First-principles data

| compound | symmetry | system | experiment | theory | remark | result |
|---|---|---|---|---|---|---|
| Mo2B | P-31m | - | Mo2B (I4/mcm): formation enthalpy = -25.5 kcal/mol (298 K) | MS-PBEl | - | ΔHf -0.07 eV/atom |
| Mg6SSe2Te3 | Pm | -1.2% biaxial strain in the (100) plane | - | GGA-PBEsol | - | mean atomic volume 28.5 Å^3/atom |
| Sc₂HfPd | P4/mmm | constrained to the Sc₂HfCu lattice | - | GGA-PBEsol | - | (ρλ)_ab 8.417 10⁻¹⁶ Ω m²; ρλ along the c-axis 12.29 10⁻¹⁶ Ω m² |
| Ti₃MoCuNi | I4/mmm | - | - | GGA-PBEsol | doubtful: the cell and its end members may not have kept one structure | mixing energy relative to Ti₃MoCu₂ and Ti₃MoNi₂ in the P4/mmm structure 2.837 meV per atom |
| Cd2PtAg | P4/mmm | - | - | r2SCAN+SOC | - | ΔHf -0.21 eV/atom |
| CuInSn | R3̄m | - | - | WC | doubtful: it includes the strain energy of another functional's geometry | ΔHf -0.03 eV/atom |
| MgScIrSn | F-43m | - | - | GGA-PBEsol | without LO-TO splitting | top zone-centre optical mode 304 cm⁻¹ |
| RbO₂Cl | Cmcm | (001) in-plane biaxial strain of +0.5% | - | r2SCAN meta-GGA | - | min. optical phonon freq. at Γ (imag. as negative) 25.47 cm⁻¹; ε∞ (isotropic average) 2.443; direction-averaged n(0) 1.563 |
| Li2CuAs | P63/mmc | - | - | HSE06 hybrid DFT | - | mean atomic volume 15.0 Å^3/atom |
| Mg₂HgBe₂S₅ | I4̄m2 | pressure: 1.5 GPa | - | r2SCAN meta-GGA | - | theoretical minimum vertical band gap 2.559 eV |
| Ta₂CrRh₉ | P3̄m1 | - | - | BEEF-vdW | - | ΔHf -0.41 eV/atom |
| Ti2Sn | P63/mmc | - | - | DFT-LDA | without LO-TO splitting | top zone-centre optical mode 293 cm⁻¹ |
| MgAgAuGeS₄ | I4̄ | - | - | SG4 | - | harmonic mean of the directional hole effective masses 0.503 m_0 |
| In₃Al₂N₂As₃ | R3m | constrained to the In₃Al₂N₂P₃ lattice | - | r2SCAN meta-GGA | - | theoretical bandgap 0.00 eV |
| HfPtSSe₃ | P3m1 | +4.5% (0001) biaxial strain, out-of-plane dimension fixed | - | rVV10 | - | theoretical bandgap 0.40 eV |
| Rh₃Pd₃Zn₃InGa₂ | Cmm2 | - | - | optPBE-vdW | - | density of states within about 0.4 eV of the Fermi energy 0.370 states/eV per atom; mixing energy relative to RhPdZnGa and RhPdZnIn in the P4mm structure 16.13 meV per atom |
| YCo₂Ge₂ | I4/mmm | (001) in-plane biaxial strain of +1.5% | - | MACE-MPA-0 (machine-learned potential) | without LO-TO splitting | top zone-centre optical mode 269 cm⁻¹ |
| RaIn₂H₆ | R3m | - | - | HSE06 hybrid DFT | - | theoretical bandgap 2.81 eV |
| YHBrI | P6₃mc | - | - | rev-vdW-DF2 | - | ΔHf -1.66 eV/atom |
| 1T-TiTe₂ | - | +4.5% shear deformation between [11̄00] and [112̄0] | - | r2SCAN+D3(BJ) | - | density of states within about 0.2 eV of the Fermi energy 0.425 states/eV per atom; average band velocity magnitude at EF 4.017 10⁵ m/s; strain-induced change in total energy 5.202 meV per atom; tangential stress 1.416 GPa |
| In7As5Sb2 | I-4m2 | - | - | CAM-B3LYP | doubtful: the k-mesh, or the interpolation on it, may be too coarse | theoretical minimum vertical band gap 3.353 eV |
| ZnAl₂Se₄ | I4̄2m | (110) in-plane biaxial strain of -1% | - | r2SCAN meta-GGA | - | strain-induced change in total energy 1.676 meV per atom; mean biaxial stress (tension positive) -1.139 GPa |
| Si₃GeC₆ | Cm | (100) in-plane biaxial strain of -1.5% | - | PET-MAD-S 1.6 (machine-learned potential) | - | strain-induced change in total energy 7.597 meV per atom; mean biaxial stress (tension positive) -8.324 GPa |
| MgPt₂Zn₂Ga₂ | R3̄m | - | - | PET-MAD-S 1.6 (machine-learned potential) | - | mean atomic volume 15.9 Å^3/atom |
| MgIn₂Te₄ | I4̄2m | - | - | DSH | - | theoretical bandgap 1.77 eV |
| zinc-blende BeS | F-43m | - | band gap = 5.5 eV | GW (G₀W₀@r2SCAN) | - | theoretical bandgap 4.71 eV |
| Ge3P4 | P-43m | - | - | evGW0@r2SCAN | - | theoretical bandgap 0.84 eV |
| calcium titanate-type MgAl₂O₄ | - | - | - | r2SCAN meta-GGA | - | theoretical minimum vertical band gap 6.165 eV |
| ZnIn₂SeS₃ | Cm | - | - | r2SCAN meta-GGA | - | average nearest-neighbor distance at the 4-coordinate In site 2.511 angstrom |
| Ag₃PS₄ | Pmn2₁ | (100) in-plane biaxial strain of +0.5% | unstrained Ag3PS4 (Pmn21): band gap = 2.43 eV (powder, diffuse reflectance) | r2SCAN meta-GGA | - | theoretical minimum vertical band gap 1.483 eV |
| chalcopyrite CuAlSe₂ | - | (100) in-plane biaxial strain of -2% | - | GGA-PBEsol | - | min. optical phonon freq. at Γ (imag. as negative) 56.43 cm⁻¹ |
| CsNa₂As | Fm3̄m | - | - | LDA+SOC | doubtful: it includes the strain energy of another functional's geometry | ΔHf -0.33 eV/atom |